Pt₂B (Pnnm) by DFT-r2SCAN → cell parameter along the b axis 5.631 Å, unit-cell edge length c 3.286 Å, calculated density 16.91 g/cm³, average nearest-neighbour interatomic distance 2.158 Å, shortest Pt–neighbor distance in the first coordination shell 2.158 Å, d_max from Pt to its first coordination shell 2.176 Å
Au₅Mo (Cmmm), at the lattice parameters of MoRh₅ by DFT-r2SCAN → net magnetic moment μ 0.30 μ_B/atom
AlZr₂C MAX phase by DFT-r2SCAN → elastic stiffness coefficient c33 240.6 GPa, elastic stiffness coefficient c44 95.00 GPa, Voigt-Reuss-Hill Poisson ratio ν_VRH 0.198, polycrystalline P-wave velocity 7.049 km s⁻¹, polycrystalline shear wave velocity 4.324 km s⁻¹, Debye temperature from elastic constants 548.3 K
chalcopyrite CdSiAs2 (I-42d), -1.5% biaxial strain in the (100) plane by revM06 → calculated band-gap energy 2.88 eV [measured: unstrained CdSiAs2 (chalcopyrite, I-42d): band gap = 1.55 eV (at Γ)]
ScAuBrI₃ (P1) by optB88-vdW → calculated band-gap energy 1.84 eV
Ag₂UBa₂S₅ (C2/m) by DFT-PBEsol → modulus of rigidity (Hill average) 25.05 GPa, Young's modulus E in the Hill approximation 64.73 GPa, maximum spin magnetic moment on a single atom 1.800 μB, Voigt-Reuss-Hill Poisson ratio ν_VRH 0.292, polycrystalline P-wave velocity 3.743 km s⁻¹, polycrystalline shear wave velocity 2.029 km s⁻¹
CrV₆Ge (Pm-3), at 9 gigapascals by DFT-PBEsol → electronic density of states near the Fermi level (within about 0.2 eV) 0.780 states/eV per atom
silicon ditelluride (Pa-3), -1.6% uniaxial strain parallel to [111] by DFT-PBEsol → electronic density of states near the Fermi level (within about 0.4 eV) 0.554 states/eV per atom
Sc4BiSe3 (I4/mmm) by SevenNet-0 (machine-learned potential) (remark: without LO-TO splitting) → maximum zone-center phonon frequency (no LO-TO splitting) 254 cm-1
C₁₀H₄N₂S₂ (P-1), at 4 gigapascals by r2SCAN+D3(BJ) → mean atomic volume 10.4 Å^3/atom [measured: C10H4N2S2 (P-1) at ambient pressure: volume = 12.78 Å³/atom (173 K, diffraction)]
YC (P-6m2) by optB88-vdW → electronic density of states near the Fermi level (within about 0.2 eV) 1.081 states/eV per atom, average electron speed at the Fermi level 3.485 10⁵ m/s, total-energy difference E − E_Cmcm 290.8 meV atom⁻¹
CoPS (P21/c) by DFT-HSE06 → calculated minimum direct band gap 1.773 eV, median photon energy of the optical transitions 4.820 eV, total-energy difference E − E_Pca21 2.33 meV atom⁻¹
L12 CuAu₃, -1% equibiaxial strain in (111) by PET-MAD-S 1.6 (machine-learned potential) → strain energy per atom 1.799 meV atom⁻¹, average in-plane stress (tensile positive) -1.783 GPa
Fe₂NpSi₂ (I4/mmm), +4.5% equibiaxial strain in (001) by DFT-PBEsol (remark: doubtful) → a-axis lattice constant 4.082 Å, unit-cell edge length c 8.991 Å, calculated density 8.974 g/cm³, shortest Si–neighbor distance in the first coordination shell 2.294 Å, d_max from Si to its first coordination shell 2.401 Å [measured: unstrained Fe2NpSi2 (ThCr2Si2 type, I4/mmm): a = 3.87 Å]
CuPtAl₃ (R3m), at 2.5 gigapascals by CHGNet 0.3.0 (machine-learned potential) → mean atomic volume 14.7 Å^3/atom
orthorhombic barium silicide by DFT-r2SCAN → mean atomic volume 29.5 Å^3/atom [measured: volume = 29.03 Å³/atom (diffraction)]
AlCo₅ (P-62m), -1% equibiaxial strain in (0001) by MS-PBEl → net magnetic moment μ 1.30 μ_B/atom
ordered Sn₀.₅Ge₀.₅O₂ (Cmmm), +1.2% equibiaxial strain in (100) by sX-LDA → calculated minimum direct band gap 2.604 eV
AlSc₃O (Pm-3m) by DFT-PBEsol → a-axis lattice constant 4.342 Å, calculated density 3.608 g/cm³, average nearest-neighbour interatomic distance 2.351 Å
CuRhF₆ (Cm) by OFR2 (remark: doubtful: it includes the strain energy of another functional's geometry) → enthalpy of formation -1.47 eV atom⁻¹
AgAuHf (I4mm) by TM → electronic density of states near the Fermi level (within about 0.2 eV) 0.514 states/eV per atom, average electron speed at the Fermi level 2.411 10⁵ m/s
AuAg4Zn4 (I4/mmm) by DFT-PBEsol (remark: without LO-TO splitting) → maximum zone-center phonon frequency (no LO-TO splitting) 165 cm-1
tetragonal tungstia (P4/ncc), +2.4% uniaxial strain parallel to [100] by DFT-PBEsol → unit-cell edge length c 7.795 Å, calculated density 6.859 g/cm³, average nearest-neighbour interatomic distance 1.843 Å, shortest W–neighbor distance in the first coordination shell 1.778 Å, d_max from W to its first coordination shell 2.120 Å, ⟨ε_⊥⟩ -0.826 % [measured: unstrained WO3 (P4/ncc): a = 5.288, c = 7.863 Å (diffraction); unstrained WO3 (monoclinic, P21/c): density = 7.2 g/cm³]
C₆Cl₄Te₆Ru₂ (C2/m), at 2 gigapascals by TASK → average electron effective mass 0.62 m_0
Mo₃W₂Nb₃ (Immm), -2% equibiaxial strain in (001) by DFT-r2SCAN → electronic density of states near the Fermi level (within about 0.2 eV) 0.463 states/eV per atom, strain energy per atom 17.90 meV atom⁻¹, average in-plane stress (tensile positive) -9.029 GPa
H₈TiN₂F₆ (P-3m1) by HSE06+BSE → binding energy of the lowest zero-momentum exciton 3.500 eV, lowest bright exciton energy 4.779 eV, E_onset (α = 10 μm⁻¹) 4.717 eV, R at 589 nm 5.340 %, refractive index n (λ = 589 nm) 1.601
MnFe5Ni2 (I4/mmm) by WC → electronic density of states near the Fermi level (within about 0.4 eV) 1.175 states/eV per atom, spin polarisation near the Fermi level -34.86 %, maximum spin magnetic moment on a single atom 2.675 μB
UO2Br (Cmcm), +1.6% uniaxial strain along [100] by LDA+U+SOC → net magnetic moment μ 0.05 μ_B/atom
Al₂B₆N₅P₃ (P3m1) by DFT-PBEsol (remark: without LO-TO splitting) → maximum zone-center phonon frequency (no LO-TO splitting) 1078 cm-1
Ba2MgS2Br2 (I4/mmm), +3.6% biaxial strain in the (001) plane by MS-PBEl → mean atomic volume 31.8 Å^3/atom
Al₂MnBa₂O₆ (R-3m) by OFR2 → calculated band-gap energy 0.00 eV
C₆H₁₈Cr₂N₁₂ (R-3), at 2 gigapascals by DFT (LDA) → net magnetic moment μ 0.16 μ_B/atom